In the lab, Li2O (Fm-3m) shows an optical gap of 6.6 eV (optical absorption). We ran HSE06@PBE on antifluorite dilithium oxide and found that its calculated width of the largest electronic gap close to EF is 6.667 eV and its calculated gap between the highest occupied and lowest unoccupied levels is 6.667 eV.
When a sheet of ZrSnSe4 in C2/m (1 layer) is calculated with LDA (VWN), the calculated energy gap is 0.00 eV.
We ran r²SCAN on C substituting for N in rock-salt ZrN in Fm-3m (12.5% C) and found that its DOS near EF (about ±0.4 eV) is 0.305 states/eV per atom.
We ran r²SCAN on Ga6P2NAs3 in P31m, no. 157 (remark: doubtful: the gap is so narrow that the bands may be inverted) and found that its conduction-band effective mass is 0.09 m_0.
We ran PBE+D3(BJ) on the (100) facet of CaAg in Cmcm, no. 63 (8.2 Å film) and found that its surface energy γ is 0.94 J/m2.
When a N-for-O substitution (site 2 of 3) in Li2PdP2O7 in Imma, no. 74 (1 in 14) is calculated with SevenNet-l3i5 (machine-learned potential) (remark: doubtful: it relaxed to a cell whose proportions differ from the given one's by over 8%), the ΔE_sub is 3.85 eV.
When ordered Sn0.2Si0.8C in Cm, no. 8 is calculated with HSE06, the calculated energy gap is 1.85 eV.
We ran HSE06@PBE on an isolated sheet of ordered W0.5Mo0.5Se1.5Te0.5 in P2/m, no. 10 (2 layers) and found that its EA is 3.72 eV.
When the (100) facet of Sr2MgB2S6 in C2/m, no. 12 (4.8 Å film) is calculated with PBE, the ionization potential is 3.92 eV.
We ran PBE on a neutral S monovacancy in copper disulphide (CuS2) in Pa-3, no. 205 (24-atom cell) and found that its DOS near EF (about ±0.4 eV) is 0.536 states/eV per atom.
We ran LDA on an Al-for-Si substitution (6-fold site) in γ-trisilicon tetranitride (1 in 12) (remark: doubtful: the moment doesn't fit the electron count, so bands are partly filled on this k-mesh) and found that its total spin magnetic moment of the cell is 0.505 μ_B and its maximum spin magnetic moment on a single atom is 0.079 μ_B.
We ran optB88-vdW on Hf3SSe5 in R3, no. 146 and found that its formation energy from the elements is -1.52 eV atom⁻¹.
Experiment gives CuCrS2 (R3m) an ordered moment of 2.37 μB (for Cr, by neutron diffraction). We ran PBE on copper chromium disulfide (CuCrS2) in R3m, no. 160 and found that its maximum spin magnetic moment on a single atom is 2.708 μ_B.
When ordered Pt2Si0.5Ge0.5 in Cmmm, no. 65 is calculated with PET-OMAD-S (machine-learned potential), the bulk elastic modulus is 204 GPa.
When Si substituting for Sb in rhombohedral SbI3 in R-3 (under -0.5% of biaxial strain in the (0001) plane, 1 in 8) is calculated with LDA (remark: doubtful: it includes the strain energy of another functional's geometry), the ΔE_sub is 0.97 eV.
We ran PBEsol on a neutral Ti interstitial in Cu2CdTiS4 in I-42m (32-atom cell) (remark: doubtful: the moment doesn't fit the electron count, so bands are partly filled on this k-mesh) and found that its total spin magnetic moment of the cell is 1.704 μ_B and its maximum spin magnetic moment on a single atom is 0.399 μ_B.